Crystal & Symmetry & Functional & Formation enthalpy [eV per atom] & measured \\
\hline
Ag₂Si & P4/nmm, no. 129 & PET-OMAD-S (machine-learned potential) & 0.21 & - \\
HfMoSi & P-62m, no. 189 & BEEF-vdW & -0.63 & - \\
PbCl₃ & Fm-3m, no. 225 & HSE06 hybrid DFT & -0.80 & - \\
HfPd & Cmcm, no. 63 & BEEF-vdW & -0.61 & formation enthalpy = -134.8 kJ/mol (high-temperature mixing calorimetry at 1400 K) \\